* ZrYF<sub>6</sub> [No. 225], under uniaxial strain of +1.5% in the [110] direction: r²SCAN atomic volume 19.6 Å³ per atom
* scheelite-type VYO<sub>4</sub> [No. 88], under uniaxial strain of +2% in the [001] direction: GGA-PBEsol atomic volume 11.7 Å³ per atom; vs observed: unstrained VYO4 (I41/amd): volume 13.28 Å³/atom (diffraction)
* ZnGaInO<sub>4</sub> [No. 160], under uniaxial strain of -1.5% in the [1-100] direction: GGA-PBEsol atomic volume 11.6 Å³ per atom
* Sc<sub>2</sub>Sn<sub>2</sub>Te<sub>5</sub> [No. 164]: rVV10 atomic volume 32.2 Å³ per atom